At the vdW-DF2 level, La3YSb4 (Cmmm) shows a cell volume per atom of 37 Å³ per atom.
According to PBEsol, Ti3Sn (Pm-3m) (+1% uniaxial strain along [111], other dimensions held) (remark: doubtful) has a mean Fermi velocity ⟨vF⟩ of 1.888 10⁵ m/s.
According to PET-OMat-S (machine-learned potential), Gd3Te2Se (P-3m1) (remark: not the ground state) has a Voigt–Reuss–Hill shear modulus of 22.61 GPa, an E_Hill of 60.06 GPa, a C11 of 87.10 GPa, a C12 of 33.99 GPa, a C13 of 51.80 GPa and a C33 of 75.52 GPa.
According to PET-OMAD-S (machine-learned potential), ordered RuGa0.5Al0.5 (P4/mmm) has a C44 of 117.9 GPa, a Poisson's ratio (Voigt–Reuss–Hill average) of 0.301, a polycrystalline longitudinal elastic wave velocity vl of 5.966 km/s, a polycrystalline transverse sound velocity of 3.184 km/s and a θD^el of 447.5 K.
At the HSE06 level, LaCu2Si (R-3m) shows a C13 of 51.08 GPa, a C33 of 124.8 GPa, a C44 of 27.43 GPa, a Poisson's ratio (Voigt–Reuss–Hill average) of 0.295, a polycrystalline longitudinal elastic wave velocity vl of 4.684 km/s and a polycrystalline transverse sound velocity of 2.524 km/s.
According to LDA, CsZn4P2As (P4/mmm) has a C44 of 24.36 GPa, a Poisson's ratio (Voigt–Reuss–Hill average) of 0.257, a polycrystalline longitudinal elastic wave velocity vl of 3.966 km/s, a polycrystalline transverse sound velocity of 2.267 km/s and a θD^el of 273.0 K.
At the MACE-MPA-0 (machine-learned potential) level, PdNi2Sn4 (R-3m) (at 12 GPa) shows a lowest zone-center optical phonon frequency (negative if imaginary) of 90.27 cm⁻¹.
At the HSE06 level, NbO (Pm-3m) (+3% biaxial strain in the (110) plane, other dimensions held) shows a computed bandgap of 0.0 eV. As measured, unstrained NbO (Pm-3m) has a band gap of 0 eV (a metal, no gap).
At the PBEsol level, Cu2GaAlSe2S2 (P1) shows a compression modulus of 80 GPa.
At the PET-MAD-S 1.6 (machine-learned potential) level, CaCuSi3 (I4mm) (remark: without LO-TO splitting) shows a highest-frequency Γ mode without LO–TO splitting of 396 cm⁻¹.
At the HISS level, Ti3ReAu2 (P4/mmm) shows a cell volume per atom of 16 Å³ per atom.
At the LDA level, ZnGeAs2 (P-4m2) (remark: doubtful: it includes the strain energy of another functional's geometry) shows an energy difference ΔE with respect to the I-42d phase of 22.56 meV/atom.
According to r2SCAN+SOC, VAu (P4/mmm) has a formation enthalpy of 0.0 eV/atom.
According to r2SCAN, SrNi2Si2N (I4/mmm) (+2% uniaxial strain along [100]) has a cell volume per atom of 15 Å³ per atom.
At the PBEsol level, Rh2CoAl3 (P4/mmm) shows a formation enthalpy of -0.9 eV/atom.
At the PET-OMat-S (machine-learned potential) level, Na3VO4 (P-43m) (remark: without LO-TO splitting) shows a highest-frequency Γ mode without LO–TO splitting of 786 cm⁻¹.
At the r2SCAN level, Cu3Hg2In3Te8 (P-4) shows a cell volume per atom of 32 Å³ per atom.
According to HSE06+D3, CaO4Br2 (Ccce) (on the lattice of SrO4Br2) (remark: without LO-TO splitting) has a highest-frequency Γ mode without LO–TO splitting of 762 cm⁻¹.
According to LDA, Ti4SiO (P2/m) (remark: without LO-TO splitting) has a highest-frequency Γ mode without LO–TO splitting of 660 cm⁻¹.
According to PBEsol, Ca3Sn2O7 (Cmmm) has a lowest zone-center optical phonon frequency (negative if imaginary) of -164.2 cm⁻¹, a mean high-frequency relative permittivity of 4.295 and an isotropically averaged refractive index n(λ → ∞) of 2.072.
According to r2SCAN, RbScTe2 (P6_3/mmc) (+1.6% biaxial strain in the (0001) plane, other dimensions held) (remark: without LO-TO splitting) has a highest-frequency Γ mode without LO–TO splitting of 235 cm⁻¹.
According to PBEsol, La2SnN (R-3m) has an in-plane ρλ product of 17.48 10⁻¹⁶ Ω m², a Poisson's ratio (Voigt–Reuss–Hill average) of 0.314, a polycrystalline longitudinal elastic wave velocity vl of 4.114 km/s, a polycrystalline transverse sound velocity of 2.142 km/s and a θD^el of 246.1 K.
According to PET-MAD-S 1.6 (machine-learned potential), Ba2SrBr6 (P-62m) has a compression modulus of 32 GPa.
According to SevenNet-l3i5 (machine-learned potential), RbKTl2Cu4Te4 (C2/m) has a formation enthalpy of -0.4 eV/atom.